Computed values

zinc-blende aluminum monophosphide (F-43m, No. 216) by GW (G₀W₀@PBE) → calculated Eg (direct) 4.162 eV [experimental value: smallest direct gap 3.56 eV (300 K)]
tetragonal perovskite lead(II) titanate by optB88-vdW → calculated Eg (direct) 2.208 eV
ordered Ga0.5Al0.5N (P3m1, No. 156), +3% (0001) biaxial strain, out-of-plane dimension fixed by HSE06@PBE → calculated Eg (direct) 3.677 eV
O3-NaRhO2 by HSE06@PBE → calculated Eg (direct) 3.276 eV [experimental value: band gap 1.8 eV (298 K, UV-vis diffuse reflectance)]
HfSiO4 (I41/amd) by HSE06@PBE → calculated Eg (direct) 7.832 eV
zinc-blende GaAs (F-43m), at 6 GPa by GW (G₀W₀@LDA) → calculated Eg (direct) 1.638 eV [experimental value: GaAs (zincblende, F-43m) at ambient pressure: band gap 1.43 eV]
ordered Ge0.5Si0.5C (P-4m2, No. 115) by PBEsol0 → calculated Eg (direct) 3.275 eV
c-boron nitride, under 2 GPa pressure by HSE06@PBE → calculated Eg (direct) 10.64 eV [experimental value: BN (hexagonal (h-BN), P63/mmc): smallest direct gap 6.45 eV (film, doped, 300 K, photocurrent excitation spectroscopy)]
CaAl2Si2-type BaMg2As2 by GW (G₀W₀@PBEsol) → calculated Eg (direct) 2.235 eV
B3 beryllium telluride, under biaxial strain of +1.2% in the (110) plane by SCAN → calculated Eg (direct) 3.826 eV [experimental value: unstrained BeTe (F-43m): smallest direct gap 4.2 eV]
carborundum (P-6m2, No. 187), under biaxial strain of -1% in the (0001) plane by LDA (VWN) → calculated Eg (direct) 1.881 eV [experimental value: unstrained SiC (3C, F-43m): smallest direct gap 6.0 eV (298 K)]
wurtzite ZnS (P63mc) by SCAN → calculated Eg (direct) 2.780 eV [experimental value: band gap 3.87 eV]